DFT results

r2SCAN+D3(BJ) run on γ-Si3N4, (001) biaxial strain, ε = -0.75% (remark: doubtful) finished: hole effective mass (harmonic mean over directions) = 0.865 m_e
PBE run on orthorhombic YSc2In2N5 in Immm, (001) biaxial strain, ε = +0.8% (remark: doubtful) finished: average high-frequency dielectric constant = 10.32, zero-frequency electronic refractive index (directional average) = 3.212
PBE run on BiSbTe3, sheet finished: electron effective mass m* = 0.09 m_e
LAK run on trigonal LiW3S6 in P-3m1 (remark: doubtful: it includes the strain energy of another functional's geometry) finished: enthalpy of formation = -0.59 eV per atom
PBE run on hexagonal ZrCo6Ge6 in P6/mmm, (0001) biaxial strain, ε = +1% finished: cell parameter a = 5.118 angstrom, lattice parameter c = 7.728 angstrom, density = 8.342 g/cm3, nearest-neighbor distance averaged over all atoms = 2.453 angstrom, shortest Co–X distance (X in the first shell) = 2.431 angstrom, distance from cobalt to the furthest atom in its first coordination sphere = 2.652 angstrom; vs measured: unstrained ZrCo6Ge6 (P6/mmm): a = 5.061, c = 7.808 Å (single crystal, X-ray diffraction), density = 8.45 g/cm³
SevenNet-l3i5+D3(BJ) (machine-learned potential) run on monoclinic In6GaAlN8 in Pm finished: enthalpy of formation = -0.23 eV per atom
LDA run on orthorhombic MoPt2Si3 in Pmc21 finished: near-Fermi-level density of states (DOS, window half-width ≈ 0.4 eV) = 0.225 states/eV per atom
PBE+D3 run on beta-InSe in P63/mmc finished: atomic volume = 30.1 Å^3/atom
PET-OMat-S (machine-learned potential) run on B2 NiMn, in the unit cell of NiAl finished: compression modulus = 410 GPa
PET-MAD-S 1.6 (machine-learned potential) run on orthorhombic SnSi3C2Ge2 in Pmm2, (100) biaxial strain, ε = -1.2% (remark: doubtful: it relaxed to a cell whose proportions differ from the given one's by over 8%) finished: atomic volume = 16.1 Å^3/atom
MACE-MPA-0 (machine-learned potential) run on monoclinic GaGeSiO6 in P2, (010) biaxial strain, ε = +1.5% finished: atomic volume = 16.7 Å^3/atom
PBEsol run on monoclinic Al4P2AsSb in Cm (remark: doubtful) finished: εs = 11.7
optB88-vdW run on tetragonal Co2NiSi6 in I4/mmm finished: lowest zone-center optical phonon frequency (negative if imaginary) = 130.5 1/cm
PBE run on hexagonal Lu2GaScO6 in P-6m2 finished: calculated minimum vertical band gap = 2.957 eV
GFN1-xTB (tight binding) run on α-Sn, (001) biaxial strain, ε = -0.5% finished: atomic volume = 34.3 Å^3/atom; vs measured: unstrained Sn (Fd-3m): volume = 34.19 Å³/atom (diffraction)
SevenNet-0 (machine-learned potential) run on orthorhombic MgZn3O4 in Pmc21, Pmc21-ordered, unlike-pair fraction 33% finished: energy per atom referenced to the Pmn21 atomic arrangement = 0.809 meV per atom
PBEsol run on hexagonal CaHgAs in P63/mmc finished: atomic volume = 23.5 Å^3/atom
PET-OMat-S (machine-learned potential) run on hexagonal Ta3C2Si in P63/mmc, (0001) biaxial strain, ε = -1% finished: atomic volume = 12.8 Å^3/atom
LDA run on rhombohedral SnGe5N8 in R-3m, at 8 GPa finished: calculated minimum vertical band gap = 1.782 eV
PBEsol run on In2Ga2PAs3 in Pm finished: enthalpy of formation = -0.24 eV per atom
HSE06 run on zinc-blende GaAs in F-43m, +0.75% biaxial strain in the (001) plane finished: calculated VBM–CBM gap = 0.91 eV; vs measured: unstrained GaAs (sphalerite, F-43m): band gap = 1.43 eV (at Γ)
PBEsol run on matlockite-type SrFBr finished: atomic volume = 21.3 Å^3/atom
PBEsol run on hexagonal MgCuO2 in P-6m2, (0001) biaxial strain, ε = +1% finished: near-Fermi-level density of states (DOS, window half-width ≈ 0.2 eV) = 0.450 states/eV per atom, average vF = 2.809 10⁵ m/s, strain energy per atom = 0.783 meV per atom
LDA run on thiospinel CoNi2S4 in Fd-3m finished: atomic volume = 13.8 Å^3/atom